Simulation summary

compound & symmetry & case & functional & remark & result & lab value \\
\hline
tetragonal Rh2ScAs2 & No. 139 & - & DFT (r2SCAN) & - & excess of the states just below the Fermi level over those just above -12 %; density of states on the side that has fewer 0.55 per eV per atom & - \\
orthorhombic ZrSrNSF & No. 59 & - & the RPA on formation and cohesion (on r2SCAN's orbitals) & - & cohesive energy by the RPA 5.79 eV per atom & - \\
monoclinic NbGaCoS4 & No. 11 & - & r2SCAN+rVV10 & - & calculated band gap 0.00 eV & - \\
triclinic RuBiO5 & No. 2 & - & r2SCAN+rVV10 & - & largest atomic moment 0.44 μB; magnetisation 0.00 T; lead of parallel spins over the best other order -9 meV per magnetic atom & - \\
monoclinic Mn5SiO12 & No. 12 & - & r2SCAN+U & the magnetic order is undecided & largest atomic moment 2.51 μB; magnetisation 0.22 T; lead of parallel spins over the best other order -27 meV per magnetic atom & - \\
Co3Al2 & I4/mmm & - & r2SCAN+rVV10 & - & density 6.73 g/cm³; energy above competing phases 59 meV/atom; cohesive energy 4.86 eV/atom; states at Fermi level 0.48 per eV per atom & - \\
orthorhombic VSbP & No. 51 & - & r2SCAN+rVV10 & the magnetic order is undecided & net moment 0.00 μB/atom & - \\
tetragonal Sr2N3H & No. 109 & - & DFT (r2SCAN) & - & energy of formation -0.72 eV/atom & - \\
tetragonal IrCoTi4 & No. 125 & - & DFT (r2SCAN) & - & density 7.74 g/cm³; energy above competing phases 117 meV/atom; cohesive energy 5.53 eV/atom; states at Fermi level 0.94 per eV per atom & - \\
Tl2S & P63/mmc & - & r2SCAN+rVV10 & - & volume 30.5 Å³/atom & Tl2S (R3): volume = 28.71 Å³/atom (diffraction) \\
CaThNb2O8 & C2 & - & G0W0 with the Bethe-Salpeter equation (from r2SCAN) & - & energy of the lowest direct exciton by G0W0 and the Bethe-Salpeter equation 5.01 eV; calculated binding energy of the exciton that the optical gap counts 0.91 eV & - \\
triclinic V3Li2O5 & No. 2 & - & r2SCAN+U & - & bulk modulus 152 GPa & - \\
Y2ThFeC3 & P4/mmm & - & DFT (r2SCAN) & - & net moment 0.00 μB/atom & - \\
monoclinic ZnAg2Cs2As2 & No. 12 & - & r2SCAN+rVV10 & - & calculated band gap 1.99 eV & - \\
ScZr2NbFe8 & P3m1 & (20-21) surface & r2SCAN+rVV10 & - & surface energy 2.69 J/m2 & - \\
monoclinic Ru4C & No. 10 & - & DFT (r2SCAN) & - & density 11.03 g/cm³; energy above competing phases 80 meV/atom; cohesive energy 6.48 eV/atom; states at Fermi level 0.63 per eV per atom & - \\